Calculated properties

LDA gives a magnesium-for-copper substitution in SnCdCu2Te4 (#121) (1 in every 8 substituted) a calculated largest energy gap near the Fermi level of 0.507 eV and a calculated highest occupied to lowest unoccupied eigenvalue gap of 0.000 eV.

r2SCAN predicts that a neutral hafnium antisite on the aluminum site in AlFe2Hf (#123) (relative to the pure elements, supercell of 32 atoms) has a formation energy E_f of -0.22 eV.

HISS gives the (110) surface of Ba5Sr4Mg (P4/mmm) (9.2 Å film) (remark: doubtful) a density of states N(E) averaged over approximately E_F ± 0.2 eV of 1.202 states/eV per atom.

HSE06 predicts that Zn substituting for Ga (site 2 of 2) in InGaAl2Sb4 (Amm2) (1 in 4) has an energy of substitution of 0.73 eV.

MS-PBEl gives BiAu2Y2 (100) (#127) (7.9-Å-thick slab) a density of states N(E) averaged over approximately E_F ± 0.2 eV of 0.733 states/eV per atom.

PBEsol predicts that CuRh3 (100) (#139) (5.6-Å-thick slab) has a work function φ of 5.03 eV.

r²SCAN+SOC gives a silicon-for-arsenic substitution in Ga4In2As3Sb3 (#157) (1 in every 9 substituted) a calculated highest occupied to lowest unoccupied eigenvalue gap of 0.000 eV.

HSE06 predicts that PtSi (110) (#140) (11.6-Å-thick slab) has a calculated bandgap energy of 0.00 eV. When bulk PtSi (B31, Pnma) is measured, the band gap is 0 eV (a metal, no gap).

rMS-RPBEl predicts that ZnSe (11-20) (#160) (8.0-Å-thick slab) (remark: doubtful: it includes the strain energy of another functional's geometry) has a surface energy per unit area of 0.20 J m-2. Experiment gives ZnSe (F-43m) a surface energy of 0.6 J/m² ((110) face, fracture energy, fracture experiments).

OFR2 predicts that a gold-for-tin substitution in 1T-SnS2 (1 in every 9 substituted) (remark: doubtful: it includes the strain energy of another functional's geometry) has an energy of substitution of 2.05 eV.

HSE06 predicts that Al8Ag (110) (#139) (12.1-Å-thick slab) has a work function φ of 4.48 eV.

HSE06 gives LiCl (#194) a calculated E_g (direct) of 7.780 eV. In the lab, LiCl (Fm-3m) shows a band gap of 9.4 eV.

vdW-DF2 gives a chlorine-for-oxygen substitution (site 1 of 4) in monazite CrLaO4 (1 in every 16 substituted) a calculated largest energy gap near the Fermi level of 1.664 eV and a calculated highest occupied to lowest unoccupied eigenvalue gap of 0.000 eV.

PBEsol predicts that Cr3Ti2TaP3 (#38) has a density of states N(E) averaged over approximately E_F ± 0.4 eV of 0.425 states/eV per atom, an arithmetic mean of the Voigt and Reuss shear moduli of 146.5 GPa, a VRH-averaged elastic modulus E of 364.6 GPa, an ω_max(Γ) of the simulation cell of 463.7 1/cm, an alloy formation enthalpy from the P-62m parent compounds TaCrP and TiCrP of -25.90 meV/atom and a Voigt-Reuss-Hill Poisson ratio ν_VRH of 0.244.

r2SCAN predicts that a neutral titanium antisite on the arsenic site in AuTi6As2 (#157) (supercell of 27 atoms) has a density of states N(E) averaged over approximately E_F ± 0.4 eV of 0.885 states/eV per atom.

rev-vdW-DF2 gives an aluminum-for-indium substitution in InGeTe (#166) (1 in every 8 substituted) an energy of substitution of -0.34 eV.